When rock-salt strontium monoxide (space group #225) (at 12 GPa) is calculated with PET-OMAD-S (machine-learned potential), the longitudinal speed of sound in a polycrystal is 6.105 km/s, the transverse speed of sound in a polycrystal is 3.286 km/s and the elastic Debye temperature is 441.6 K. Experimentally, SrO (Fm-3m) at ambient pressure has a longitudinal speed of sound of 5.674 km/s (300 K, Hill average of single-crystal elastic constants). Experimentally, SrO (rock salt, Fm-3m) at ambient pressure has a transverse speed of sound of 3.43 km/s (polycrystal) and a Debye temperature of 437.8 K (298 K, from elastic constants, Hill average of single-crystal elastic constants, ultrasonic pulse).
We ran GGA-PBEsol on cubic BAs (space group F-43m) and found that its volume is 13.7 Å³ per atom. As measured, it has a volume of 13.63 Å³/atom (diffraction).